compound; symmetry; case; measured; theory; computed energy gap [eV]
half-Heusler NiHfSi; -; -; -; GGA-PBE; 0.68
MnFe2Co2; Fmmm; -3% biaxial strain in the (001) plane, other dimensions held; -; GGA-PBE; 0.00
2H-SnS2; P-3m1; +3% biaxial strain in the (0001) plane, other dimensions held; unstrained SnS2 (2H polytype, hexagonal layered, P-3m1): band gap 2.25 eV (single crystal, 300 K, FTIR optical absorption); PBE+D3(BJ); 1.06
zinc titanium tin oxide (Zn2TiSnO6); R3; -; -; HSE06 hybrid DFT; 4.25
Mo2SeTe3; P3m1; at 4 GPa; -; PBE0@PBE; 1.35
HfSnSeS3; -; sheet; -; GGA-PBEsol; 0.00
B2NP; P3m1; -; -; PBE0; 1.94
NaBiCl4; -; sheet; -; GLLB-SC; 4.98
alpha-Li2O; -; at 4.5 GPa; Li2O (Fm-3m) at ambient pressure: optical gap 6.6 eV (optical absorption); GW (G0W0 from PBEsol); 7.49
Mg2TiGeO6; R3; +2.4% biaxial strain in the (0001) plane; -; GGA-PBEsol; 2.98
rubidium telluride (Rb2Te); Fm-3m; -; Rb2Te (phase not stated): band gap 3.3 eV; HSE06 hybrid DFT; 2.85
ordered Al0.5Ga0.5N; P3m1; -; -; GLLB-SC; 4.58
magnesium tin cadmium oxide (Mg2SnCdO4); P4/mmm; -; -; GGA-PBEsol; 0.00
Zn2PBr; -; sheet; -; HSE06@PBE; 1.25
zirconium platinum silicide (ZrPtSi); F-43m; -; -; HSE06 hybrid DFT; 1.74
lanthanum nickel zinc oxide (La2NiZnO6); R-3; +1.5% uniaxial strain along [0001]; -; HSE06 hybrid DFT; 2.29